First-principles data

1. Tl3AsSe2S (Cm): r2SCAN meta-GGA atomic volume 29 Å³/atom
2. TiAl2 (#141): PET-MAD-S 1.6 (machine-learned potential) atomic volume 16 Å³/atom; vs experimental value: TiAl2 (Cmmm): volume 16.09 Å³/atom (diffraction)
3. Mn2NiZn (#123): PET-OMat-S (machine-learned potential) atomic volume 13 Å³/atom
4. AgReO4 (#88): DFT (PBE) atomic volume 15 Å³/atom; vs experimental value: volume 14.18 Å³/atom (297 K, diffraction)
5. La2OS2 (#62): PET-MAD-S 1.6 (machine-learned potential) atomic volume 23 Å³/atom
6. Ti3Al2N5 (#12): PET-OMat-S (machine-learned potential) atomic volume 9 Å³/atom
7. O3-LiCoO2: CHGNet 0.3.0+D3(BJ) (machine-learned potential) atomic volume 8 Å³/atom; vs experimental value: volume 8.06 Å³/atom (diffraction)
8. θ-TaN (#187): DFT (PBE) atomic volume 11 Å³/atom; vs experimental value: volume 10.78 Å³/atom (diffraction)